Relaxed structures from a DFT study of Sn on Se's site in MoSe2 (P63/mmc)

They can include metastable forms and reference structures, such as a clean host or a free molecule. Learned potentials proposed many of the starting structures, and made any amorphous part.

A periodic cell (Mo18Se35Sn), relaxed in HSE06:
54
Lattice="9.916 0 0 4.958 8.5875 0 0 0 13.0926" pbc="T T T"
Se 1.654 0.955 1.615
Se 4.96 0.952 1.615
Se 8.266 0.955 1.618
Se 3.308 3.817 1.613
Se 6.611 3.815 1.611
Se 9.919 3.815 1.615
Se 4.958 6.678 1.611
Se 8.265 6.678 1.614
Se 11.569 6.681 1.615
Mo 3.306 1.907 3.248
Mo 6.604 1.908 3.25
Mo 4.958 4.768 3.247
Mo 8.258 4.766 3.246
Mo 11.571 4.768 3.248
Mo 6.607 7.625 3.246
Mo 13.221 7.624 3.25
Mo 9.916 1.905 3.254
Mo 9.914 7.629 3.254
Se 1.66 0.95 4.88
Se 4.958 0.954 4.889
Se 8.262 0.952 4.881
Se 3.313 3.819 4.887
Se 6.608 3.819 4.887
Se 9.918 3.821 4.879
Se 4.961 6.673 4.887
Se 8.263 6.677 4.886
Se 11.571 6.677 4.888
Sn 9.847 1.866 7.667
Se 3.276 1.905 8.19
Se 6.633 1.915 8.183
Se 8.277 4.741 8.194
Se 11.557 4.745 8.19
Se 4.955 4.769 8.207
Se 9.912 7.627 8.192
Se 13.239 7.648 8.185
Se 6.592 7.655 8.194
Mo 4.968 0.959 9.82
Mo 3.291 3.808 9.824
Mo 6.622 3.806 9.826
Mo 4.954 6.695 9.827
Mo 8.262 6.679 9.824
Mo 11.579 6.682 9.821
Mo 1.666 0.952 9.877
Mo 8.291 0.968 9.859
Mo 9.926 3.833 9.879
Se 4.958 4.771 11.444
Se 9.915 7.629 11.444
Se 3.328 1.907 11.482
Se 6.608 1.907 11.469
Se 9.927 1.913 11.479
Se 8.258 4.778 11.484
Se 11.584 4.787 11.485
Se 6.616 7.622 11.485
Se 13.22 7.629 11.47

A periodic cell (Mo18Se35Sn), relaxed in DD-RSH-CAM:
54
Lattice="9.916 0 0 4.958 8.5875 0 0 0 13.0926" pbc="T T T"
Se 1.654 0.955 1.615
Se 4.96 0.952 1.615
Se 8.266 0.955 1.619
Se 3.308 3.818 1.613
Se 6.611 3.815 1.612
Se 9.919 3.815 1.615
Se 4.958 6.678 1.612
Se 8.265 6.678 1.614
Se 11.569 6.681 1.615
Mo 3.306 1.907 3.249
Mo 4.957 4.768 3.248
Mo 8.257 4.766 3.247
Mo 11.571 4.768 3.249
Mo 6.607 7.625 3.247
Mo 6.604 1.908 3.251
Mo 9.916 1.905 3.255
Mo 9.913 7.629 3.255
Mo 13.221 7.623 3.252
Se 1.66 0.95 4.882
Se 4.957 0.954 4.891
Se 8.263 0.953 4.884
Se 3.313 3.819 4.889
Se 6.607 3.82 4.889
Se 9.918 3.82 4.881
Se 4.961 6.673 4.889
Se 8.263 6.677 4.888
Se 11.571 6.677 4.89
Sn 9.854 1.869 7.657
Se 3.276 1.905 8.187
Se 6.633 1.916 8.181
Se 8.275 4.74 8.192
Se 11.556 4.744 8.187
Se 4.955 4.769 8.206
Se 9.911 7.627 8.191
Se 13.239 7.649 8.183
Se 6.592 7.654 8.192
Mo 4.968 0.96 9.818
Mo 3.291 3.808 9.822
Mo 6.622 3.806 9.825
Mo 4.954 6.696 9.826
Mo 8.261 6.678 9.823
Mo 11.58 6.682 9.82
Mo 1.667 0.951 9.878
Mo 8.292 0.97 9.858
Mo 9.925 3.833 9.879
Se 4.957 4.771 11.443
Se 9.916 7.629 11.443
Se 3.328 1.907 11.482
Se 6.608 1.906 11.468
Se 9.927 1.913 11.479
Se 8.257 4.777 11.486
Se 11.584 4.787 11.484
Se 6.616 7.621 11.486
Se 13.219 7.63 11.469
